{"formula": "tetragonal YC2", "sg": "I4/mmm", "xc": "r2SCAN+SOC", "volume per atom [A^3/atom]": 13.9, "experiment": "volume 13.95 Å³/atom (diffraction)"}
{"formula": "A15 Nb3Ga", "sg": "Pm-3n", "xc": "DFT-PBEsol", "theoretical band gap [eV]": 0.00, "experiment": "band gap 0 eV (a metal, no gap)"}
{"formula": "carobbiite (potassium fluoride)", "xc": "DFT-PBE", "Voigt-Reuss-Hill Poisson ratio ν_VRH": 0.262, "polycrystalline longitudinal sound velocity [km/s]": 4.628, "polycrystalline shear wave velocity [km/s]": 2.630, "Debye temperature from elastic constants [K]": 321.1, "experiment": "Poisson's ratio 0.27 (rock salt, 298 K, Hill average of single-crystal constants, ultrasonic pulse), longitudinal speed of sound 4.618 km/s (rock salt, 295 K, Hill average of single-crystal constants, ultrasonic pulse), transverse speed of sound 2.549 km/s (rock salt, 300 K, Hill average of single-crystal constants, ultrasonic pulse), Debye temperature 336 K (from elastic constants at 4.2 K)"}
{"formula": "BeZnS2", "sg": "P3m1", "xc": "DFT-PBEsol", "volume per atom [A^3/atom]": 16.7}
{"formula": "CuPt-ordered InAlP2", "sg": "R3m", "xc": "DFT-PBEsol", "volume per atom [A^3/atom]": 22.8}
{"formula": "sodium indate", "sg": "R-3m", "xc": "PBEsol+D3(BJ)", "remark": "doubtful", "directionally averaged hole effective mass (harmonic mean) [m₀]": 1.402}
{"formula": "6H-silicon carbide", "sg": "P63mc", "case": "relaxed from P63mc polymorph 2", "xc": "MEAM (force field)", "energy relative to zinc blende [meV atom⁻¹]": 4.27}
{"formula": "antifluorite beryllium carbide", "case": "at 15 GPa", "xc": "hybrid DFT (HSE06)", "theoretical band gap [eV]": 1.98}
{"formula": "lead metatantalate", "sg": "P-31m", "xc": "DFT (LDA)", "bulk modulus B_0 [GPa]": 114}
{"formula": "rock-salt titanium carbide", "xc": "DFT (r2SCAN)", "DOS near E_F (about ±0.2 eV) [states/eV per atom]": 0.129, "Drude ħω_p (rms average over x, y and z) [eV]": 3.819, "orientationally averaged ρλ figure of merit [10⁻¹⁶ Ω m²]": 23.34}
{"formula": "cadmium oxide", "sg": "Fm-3m", "xc": "DFT (r2SCAN)", "unit-cell parameter a [angstrom]": 4.706, "crystallographic density D_x [g/cm^3]": 8.184, "⟨d_NN⟩ [angstrom]": 2.353, "shortest Cd–neighbor distance in the first coordination shell [angstrom]": 2.353, "maximum distance from Cd to its first-shell neighbors [angstrom]": 2.353, "experiment": "a = 4.7 Å, density 8.2386 g/cm³ (rock salt, 300 K, X-ray density)"}
{"formula": "B2NAs", "sg": "P-4m2", "case": "under uniaxial strain of +1.5% in the [110] direction", "xc": "hybrid DFT (HSE06)", "theoretical band gap [eV]": 0.70}